DFT results

When AuPd2 (No. 225) is calculated with PBEsol, the density of states within about 0.4 eV of the Fermi energy is 1.757 states/eV per atom and the highest Γ-point phonon frequency of the simulation cell is 201.4 1/cm. We ran OFR2 on antimony(III) phosphate (No. 63) (remark: doubtful) and found that its reciprocal of the direction-averaged inverse hole effective mass is 0.642 m_0. When Ba3Ti2O7 (Fmm2) (-0.75% uniaxial strain along [010]) is calculated with r²SCAN, the strain-induced change in total energy is 0.388 meV/atom and the uniaxial stress (+ tensile, − compressive) is -1.171 GPa. When Li2RaPbSe4 (No. 121) is calculated with PET-MAD-S 1.6 (machine-learned potential), the formation energy per atom is -1.19 eV per atom. When sodium cyanide (No. 9) is calculated with HSE06, the calculated Eg is 6.80 eV. When GeZr2C3 (No. 156) is calculated with PBEsol (remark: doubtful), the electron effective mass m* is 0.53 m_0. When CdCN2 (I-42d) (-0.75% biaxial strain in the (100) plane) is calculated with HISS, the calculated minimum vertical band gap is 4.853 eV, the strain-induced change in total energy is 0.409 meV/atom and the average in-plane stress (tensile positive) is -0.520 GPa. When CdBr3 (No. 5) is calculated with HSE06 (remark: doubtful: it relaxed to a cell whose proportions differ from the given one's by over 8%), the formation energy per atom is -0.79 eV per atom. We ran r²SCAN on NbPdAl (No. 107) (lattice fixed to that of NbPdGa) and found that its density of states within about 0.2 eV of the Fermi energy is 0.332 states/eV per atom, its average vF is 5.304 10⁵ m/s, its ħω_p (directional average) is 4.291 eV, its free-carrier plasma energy in the ab plane is 4.557 eV, its intraband plasma frequency ωp (E ∥ c) is 3.702 eV and its directionally averaged resistivity–mean free path product is 16.20 10⁻¹⁶ Ω m². When W3MoS3Se5 (P3m1) is calculated with LDA, the volume is 18.7 Å^3/atom. When MnCo2Ge (Fm-3m) (at 5 GPa) is calculated with r²SCAN, the volume is 11.2 Å^3/atom. When CsCaCO3F (No. 187) is calculated with PBEsol, the compression modulus is 54 GPa. We ran r²SCAN on ordered Sc0.5Al0.5N (No. 10) and found that its Debye temperature (elastic) is 970.6 K. When tetragonal scheelite lutetium niobate ((001) plane strained biaxially by +0.5%) is calculated with r²SCAN, the strain-induced change in total energy is 0.690 meV/atom and the average in-plane stress (tensile positive) is 1.838 GPa. When RhLi2Ga (No. 123) is calculated with HSE06 (remark: doubtful: it includes the strain energy of another functional's geometry), the formation energy per atom is -0.49 eV per atom. When monoclinic hafnium dioxide (No. 14) is calculated with vdW-DF2, the volume is 12.2 Å^3/atom. Experiment gives it a volume of 11.53 Å³/atom (diffraction).